First-principles data

HgZn₄S₂Te₃ (R3m, rhombohedral) (-0.5% biaxial strain in the (0001) plane) was studied in Stillinger-Weber (force field), where its strain energy per atom equals 0.621 meV per atom and its direction-averaged in-plane stress σip (positive for tension) equals -0.787 GPa.
Within r²SCAN+D3(BJ), LuVBiO (Pmma, orthorhombic) is found to have a magnetic moment of 0.00 μ_B/atom.
Within SevenNet-0 (machine-learned potential), double perovskite LiLa₂NbO₆ is found to have a Voigt–Reuss–Hill shear modulus of 45.11 GPa, a Young's modulus (Voigt–Reuss–Hill average) of 116.8 GPa, a Poisson's ratio (Hill) of 0.295, an aggregate compressional wave velocity VP of 5.123 km s⁻¹, a vt (polycrystal) of 2.764 km s⁻¹ and a Debye temperature ΘD from the average sound velocity of 387.5 K.
C₆H₂F₄ (P2₁/c, monoclinic) (at 8 GPa) was studied in LDA, where its average volume per atom equals 7.9 Å³/atom. As measured, C6H2F4 (P21/c) at ambient pressure has a volume of 11.81 Å³/atom (173 K, diffraction).
Within PET-OMat-S+D3(BJ) (machine-learned potential), C₂Cl₄N₃P (Cmcm, orthorhombic) (-1% uniaxial strain along [001]) is found to have a strain energy per atom of 0.150 meV per atom and a uniaxial stress (tension positive) of -0.261 GPa.
Within LDA, S (P3₂21, trigonal) (remark: doubtful: it relaxed to a cell whose proportions differ from the given one's by over 8%; without LO-TO splitting) is found to have a top zone-centre optical mode of 438 1/cm. Experiment gives S (Fddd) a highest zone-centre phonon of 476.8 cm⁻¹ (vibrational spectroscopy below 20 K).
Within r²SCAN, SmSF (P4/nmm, tetragonal) (at 16 GPa) is found to have a density of states within about 0.2 eV of the Fermi energy of 0.763 states/eV per atom, a degree of spin polarisation around EF of 99.85 % and a maximum local spin moment of 4.935 μB.
C6Br6 (P21/c) was studied in BEEF-vdW, where its mh* (harmonic average over directions) equals 2.422 m0.
Within optB86b-vdW, ordered Ta₀.₅Nb₀.₅S₂ (R3m, rhombohedral) is found to have an average volume per atom of 19.1 Å³/atom.
Pb₄SSeTe₂ (Imma, orthorhombic) was studied in MS1, where its calculated minimum direct energy gap equals 0.662 eV.
Within PBEsol, MgIn₇ (Fm-3m, cubic) is found to have an average volume per atom of 24.7 Å³/atom.
ZrCo₂Sb₂ (P-3m1, trigonal) (at 1.5 GPa) was studied in r²SCAN, where its calculated energy band gap equals 0.00 eV.
Pd₂BiTe₃ (P-3m1, trigonal) was studied in HISS, where its density of states within about 0.4 eV of the Fermi energy equals 0.397 states/eV per atom.
Within r²SCAN, Fe₃Cu (Pm-3m, cubic) (remark: doubtful; without LO-TO splitting) is found to have a top zone-centre optical mode of 295 1/cm.
Within PBEsol, Ta2Cu (Fmmm) (on the lattice of Ta2Au) is found to have a density of states within about 0.2 eV of the Fermi energy of 0.733 states/eV per atom and a mean carrier speed at the Fermi energy of 4.752 10⁵ m/s.
Within r²SCAN, Ag₂AuSn₄ (C2/m, monoclinic) is found to have a formation energy of 0.03 eV atom⁻¹.
Within rigid-ion Morse (force field), MgGeO₃ (R3, rhombohedral) (R3 order with 88% unlike pairs) is found to have a compression modulus of 217 GPa. Experimentally, MgGeO3 (ilmenite, R-3) has a bulk modulus of 195 GPa (diamond-anvil powder XRD).
Within r²SCAN, BiFeO₃ (R-3c, rhombohedral) (remark: doubtful: the gap is so narrow that the bands may be crossed or inverted) is found to have a calculated energy band gap of 0.09 eV.
Nb₂Co₈NiAl (P3m1, trigonal) was studied in r²SCAN (remark: doubtful: it includes the strain energy of another functional's geometry), where its formation energy equals -0.05 eV atom⁻¹.
Within B1WC, Cs₂MnF₅ (P4/mmm, tetragonal) (remark: not the ground state) is found to have a magnetic moment of 0.50 μ_B/atom.
Within r²SCAN, NaYCo₄O₈ (F-43m, cubic) is found to have an electron effective mass m* of 1.03 m0.
Mg6SSeTe4 (P3m1) (+2.25% shear strain between [0001] and [11-20]) was studied in PBEsol, where its calculated energy band gap equals 1.72 eV.
LaPdAl₅ (P4/mmm, tetragonal) was studied in LDA+U, where its average volume per atom equals 18.9 Å³/atom.
InGaAl₃Sb₅ (R3m, rhombohedral) (+3% biaxial strain in the (0001) plane, other dimensions held) was studied in PBEsol, where its calculated energy band gap equals 0.00 eV.
Within HSE06, NbCrMo₄ (Cmmm, orthorhombic) is found to have a calculated energy band gap of 0.00 eV.
Within PBEsol, Pb₃Sn₂Se₅ (I4/mmm, tetragonal) (+0.5% biaxial strain in the (001) plane) is found to have a strain energy per atom of 0.591 meV per atom and a direction-averaged in-plane stress σip (positive for tension) of 0.720 GPa.
Within PBEsol+DMFT, MoCo₃ (R-3m, rhombohedral) is found to have a calculated energy band gap of 0.00 eV.
C₁₀H₁₆N₂O₂ (P-1, triclinic) (at 0.5 GPa) was studied in r²SCAN+D3(BJ), where its average volume per atom equals 7.7 Å³/atom. Experimentally, C10H16N2O2 (P-1) at ambient pressure has a volume of 8.25 Å³/atom (150 K, diffraction).
NiZnC₄N₄ (P4₂/mcm, tetragonal) (at 3 GPa) was studied in HSE06, where its calculated energy band gap equals 4.86 eV.
Within LDA, InCuSc₂O₄ (P-6m2, hexagonal) is found to have a calculated energy band gap of 0.00 eV.
Mg₂CdZn₄O₇ (R3m, rhombohedral) was studied in r²SCAN, where its a equals 3.261 Å, its unit cell dimension c equals 56.68 Å, its mass per unit volume equals 5.101 g/cc, its mean distance to the closest neighbouring atom equals 1.979 Å, its smallest first-neighbour distance of oxygen equals 1.947 Å and its maximum distance from O to its first-shell neighbors equals 2.212 Å.
Within MACE-MPA-0 (machine-learned potential), Pd₁₂CuSn₃ (P4/mmm, tetragonal) (remark: without LO-TO splitting) is found to have a top zone-centre optical mode of 197 1/cm.